DFT results

crystal & space group & case & method & remark & result & measured \\
\hline
Ti3Zr3VBi2 & P-62m & - & AM05 & - & density of states within about 0.2 eV of the Fermi level 0.969 states/eV per atom & - \\
trigonal Co$_2$In$_2$PdPt & P3m1 & - & DFT-r2SCAN & - & calculated band gap 0.00 eV & - \\
tetragonal ordered K$_{0.25}$Rb$_{0.75}$LiTe & I4mm & -1% biaxial strain in the (001) plane & DFT-PBEsol & - & volume 30.5 Å³ per atom & - \\
rhombohedral NNa$_3$O$_3$Se & R3c & - & DFT-r2SCAN & - & volume 14.0 Å³ per atom & - \\
tetragonal BiInMgSn & P4mm & - & BLYP & - & formation energy 0.00 eV per atom & - \\
monoclinic Ga$_5$Ir$_2$ & C2/c & -3% uniaxial strain along [010] & DFT-r2SCAN & - & density of states within about 0.4 eV of the Fermi level 0.168 states/eV per atom; energy relative to the unstrained cell 8.773 meV/atom; uniaxial stress, positive in tension -5.826 GPa & - \\
tetragonal AlCu$_4$La$_5$ & P4/mmm & - & PET-OMat-S (machine-learned potential) & - & formation energy -0.18 eV per atom & - \\
tetragonal Ni$_6$SiTa & P4/mmm & - & DFT-r2SCAN & - & density of states within about 0.2 eV of the Fermi level 0.484 states/eV per atom & - \\
monoclinic AlAsSe & P2$_1$/m & - & rev-vdW-DF2 & - & electron effective mass 0.28 electron masses & - \\
monoclinic CaCd$_2$S$_3$ & C2/m & - & HSE12 & doubtful & electron effective mass 0.41 electron masses & - \\
LiZn2GaS4 & I-42m & -2.4% biaxial strain in the (100) plane & WC & - & calculated smallest direct gap 2.400 eV & - \\
cubic thallium hexachlorostannate (Tl$_2$SnCl$_6$) & Fm$\bar{3}$m & -1.5% biaxial strain in the (001) plane & DFT-PBEsol & - & volume 26.3 Å³ per atom & unstrained Tl2SnCl6 (Fm-3m): volume 27.53 Å³/atom (diffraction) \\
orthorhombic Se$_5$Ta$_2$ & Pmmn & -1% biaxial strain in the (001) plane & rVV10 & - & calculated band gap 0.48 eV & - \\
monoclinic cobalt phosphoselenide (CoPSe) & P2$_1$/c & +1.2% biaxial strain in the (100) plane & DFT-HSE06 & - & volume 15.0 Å³ per atom & - \\
PtCo7 & P-6m2 & - & DFT-PBEsol & - & magnetic moment 1.46 μB per atom & - \\
Pd8Al & I4/mmm & - & DFT-r2SCAN & - & volume 14.8 Å³ per atom & - \\